crystal; space group; functional; result; experiment
Ti6ZnSn; P-6m2; r2SCAN; bulk modulus 114 GPa; -
CuMg3AlS5; P3m1; HSE06; volume 18.1 Å³ per atom; -
monoclinic KSbB2O6; Cc, #9; DD-r2SCANH with spin-orbit coupling; theoretical band gap 7.23 eV; -
rhombohedral ScCrF6; R-3, #148; r2SCAN; "density 3.26 g/cm³; energy above competing phases -3 meV/atom; cohesive energy 5.28 eV/atom"; -
rhombohedral EuAg4Sb2; R-3m, #166; r2SCAN; volume 22.8 Å³ per atom; volume = 22.72 Å³/atom (295 K, diffraction)
rhombohedral MnNiAs; R3m, #160; r2SCAN; formation energy -0.37 eV per atom; -
elpasolite Cs2LiLaBr6; Fm-3m, #225; HSE06; theoretical band gap 5.39 eV; -
orthorhombic Zr6Os7Si5; Pmm2, #25; PBE; "density 11.34 g/cm³; energy above competing phases 56 meV/atom; cohesive energy 7.32 eV/atom; states at Fermi level 0.54 per eV per atom"; -
orthorhombic CaMgAg; Pnma, #62; r2SCAN; magnetic moment 0.00 μB per atom; -
LiSrVO4; Cc; HSE06; theoretical band gap 5.62 eV; -
monoclinic Nb4GeAs3; C2, #5; r2SCAN; magnetic moment 0.00 μB per atom; -
SrI2; Pnma; PBE; volume 44.9 Å³ per atom; volume = 42.38 Å³/atom (diffraction)
RaBaSiSeS3; Pnma; DD-RSH-CAM with spin-orbit coupling; theoretical excess of the least direct gap over the band gap by DD-RSH-CAM 0.00 eV; -
triclinic MoOCl4; P-1, #2; r2SCAN+rVV10; "density 2.96 g/cm³; energy above competing phases 7 meV/atom; cohesive energy 3.65 eV/atom"; -
triclinic Mn2Mo3O9F4; P1, #1; r2SCAN+U; "largest atomic moment 4.15 μB; magnetisation 0.00 T; lead of parallel spins over the best other order -18 meV per magnetic atom"; -
tetragonal Zr2RuIn8; P4/mmm, #123; r2SCAN; magnetic moment 0.00 μB per atom; -
hexagonal BaHgSn; P63/mmc, #194; HSE06; theoretical band gap 0.00 eV; -
rhombohedral Mn6Co7; R-3m, #166; PBE; magnetic moment 0.00 μB per atom; -
tetragonal MnOF; P41212, #92; r2SCAN+U; "largest atomic moment 3.41 μB; magnetisation 1.44 T"; -
TlAuS2; Pmmm; r2SCAN+rVV10; magnetic moment 0.00 μB per atom; -
trigonal ordered Rb1.5K0.5NaP; P3m1, #156; a fit to the RPA's screening (on r2SCAN's bands); inverse range of the screening 1.05 Å⁻¹; -
orthorhombic CsAuO; Pnma, #62; HSE06; theoretical band gap 2.46 eV; -
orthorhombic CsMnScTe3; Cmcm, #63; r2SCAN; "density 4.86 g/cm³; energy above competing phases -3 meV/atom; cohesive energy 3.69 eV/atom"; -
trigonal KAg3S2; P-3m1, #164; HSE06; formation energy -0.48 eV per atom; -